Computed values

HSE06 hybrid DFT predicts that Rh₂PtCu₃ (Amm2) (under +6.75% shear between [100] and [010]) has a theoretical energy gap of 0.00 eV.

r2SCAN meta-GGA gives InAlBSb3 (Pmn21) a theoretical energy gap of 0.33 eV.

HSE06+D3 predicts that H (I4/mmm) has a theoretical energy gap of 10.44 eV. In the lab, H2 (solid, P63/mmc) shows a band gap of 15.0 eV (solid molecular hydrogen).

BEEF-vdW predicts that CdZn₃SeTe₃ (R3m) (at 4 GPa) has a theoretical energy gap of 1.01 eV.

r2SCANh predicts that Cs2NaTaSe4 (I-42m) has a theoretical energy gap of 3.00 eV.

B1WC gives MgCd₂ZnTe₄ (Pmm2) a theoretical energy gap of 1.95 eV.

rVV10 gives Ga2SnGeSe2 (Cm) a theoretical energy gap of 0.00 eV.

HSE06 hybrid DFT gives barium yttrium oxide (Cmcm) (constrained to the BaLa₂O₄ lattice) a theoretical energy gap of 4.58 eV.

HSEsol predicts that HgSnSe (P3m1) has a theoretical energy gap of 0.00 eV.

HSE06 hybrid DFT predicts that Fr₃OBr (P6₃/mmc) has a theoretical energy gap of 2.34 eV.

HSE06+D3 predicts that S (Cmme) has a theoretical energy gap of 1.86 eV. Measurements on S (orthorhombic, Fddd) find a band gap of 2.6 eV.

HSE06 hybrid DFT gives half-Heusler YPdSb a theoretical energy gap of 0.46 eV.

HSE06 hybrid DFT gives zinc blende indium nitride (biaxial ε∥ = +1.6%, (001) plane) a theoretical energy gap of 0.41 eV. Measurements on unstrained InN (zincblende, F-43m) find a band gap of 0.61 eV (direct).

r2SCAN meta-GGA predicts that Ba2Cd2P2O (I4/mmm) (remark: doubtful: the gap is so narrow that the bands may be crossed or inverted) has a theoretical energy gap of 0.06 eV.

DFT (PBEsol) gives tricalcium tungstate (C2/m) (+3% strain along [100], no Poisson relaxation) a theoretical energy gap of 3.04 eV. In experiments on unstrained Ca3WO6 (P21/c), the band gap is 3.6 eV (powder, diffuse reflectance).

WC gives LiSrAs (P4/nmm) (constrained to the LiSrP lattice) a theoretical energy gap of 0.62 eV.

HSE12+SOC predicts that In₄NSb₃ (P3m1) has a theoretical energy gap of 0.00 eV.

LDA (VWN) gives TiSnTaS6 (P3m1) a theoretical energy gap of 0.00 eV.

r2SCAN+rVV10 gives MgHfN₂ (R3̄m) (constrained to the MgTiN₂ lattice) a theoretical energy gap of 1.09 eV.

B3LYP+SOC predicts that LuBS₃ (C2/m) (constrained to the LaBS₃ lattice) has a theoretical energy gap of 3.34 eV.

HSE06 hybrid DFT gives C15 NbCo2 (Fd-3m) (+3% uniaxial strain along [111]) a theoretical energy gap of 0.00 eV. Experiment gives unstrained NbCo2 (MgCu2 type, Fd-3m) a band gap of 0 eV (a metal, no gap).

DFT (PBEsol) gives GeC (R-3m) (+3% biaxial strain in the (10-10) plane, other dimensions held) a theoretical energy gap of 0.23 eV.

DFT (PBEsol) predicts that Cs₂AgAuTiS₄ (C222) (at 1.5 GPa) has a theoretical energy gap of 1.23 eV.

HSE12s gives Au₂Ag₃ (C2/m) a theoretical energy gap of 0.00 eV.